First-principles data

Hf3Ti3CN2 [P31m] | DFT-PBEsol | mean atomic volume: 14.0 Å^3/atom
Pb<sub>4</sub>Mg<sub>3</sub>S<sub>3</sub>Se<sub>4</sub> [R3m] | SevenNet-0 (machine-learned potential) | mean atomic volume: 24.5 Å^3/atom
Ti2ZrSe5Te [P3m1] | optPBE-vdW | mean atomic volume: 25.1 Å^3/atom
Zn<sub>2</sub>Cd<sub>3</sub>Se<sub>2</sub>Te<sub>3</sub> [R3m] | DFT-r2SCAN | mean atomic volume: 30.0 Å^3/atom
L10 PtCo, -0.75% (001) biaxial strain | OFR2 | mean atomic volume: 12.9 Å^3/atom [observed: unstrained PtCo (P4/mmm): volume = 13.34 Å³/atom (diffraction)]
BeHg<sub>2</sub>SeTe<sub>2</sub> [P3m1] | PET-MAD-S 1.6 (machine-learned potential) | mean atomic volume: 29.3 Å^3/atom
Mo6AlSi [P4/mmm] | DFT-r2SCAN | mean atomic volume: 15.1 Å^3/atom
MnCo2Ga3 [P4/mmm], at 12 GPa | PET-OMat-S (machine-learned potential) | mean atomic volume: 11.6 Å^3/atom
copper aluminum sulfide (CuAlS<sub>2</sub>) [R3m] | DFT-PBEsol | mean atomic volume: 16.3 Å^3/atom [observed: CuAlS2 (I-42d): volume = 18.38 Å³/atom (diffraction)]
thallium selenide (Tl<sub>2</sub>Se) [P-3m1] | WC | mean atomic volume: 31.4 Å^3/atom
NpAsS [P4/nmm], +1.5% biaxial strain in the (001) plane | DFT-PBEsol | mean atomic volume: 19.5 Å^3/atom
scandium zirconium phosphide (Sc<sub>8</sub>ZrP<sub>6</sub>) [R-3], at 1.5 gigapascals | PET-OMAD-S (machine-learned potential) | mean atomic volume: 19.6 Å^3/atom